formula & space group & case & theory & result & measured \\
\hline
MoReS4 & Pm & sheet, 2 layers & PBE+D3(BJ) & work function Φ 4.4 eV & - \\
GaS & #166 & - & LDA (VWN) & calculated band gap E$_g$ 1.2 eV & GaS (3-layer polytype, R-3m): band gap = 2.55 eV (film, room-temperature photoluminescence) \\
V2CN & P4/mmm & (110) surface, 6.2 Å film & DFT-PBE & mean nearest-neighbor separation 1.998 Å; slab thickness d between the centres of the outermost atoms 4.348 Å; minimum interatomic distance 1.908 Å & - \\
WNbCN & #156 & (11-20) surface, 4.4 Å thick & DFT (LDA) & calculated band gap E$_g$ 0.0 eV & - \\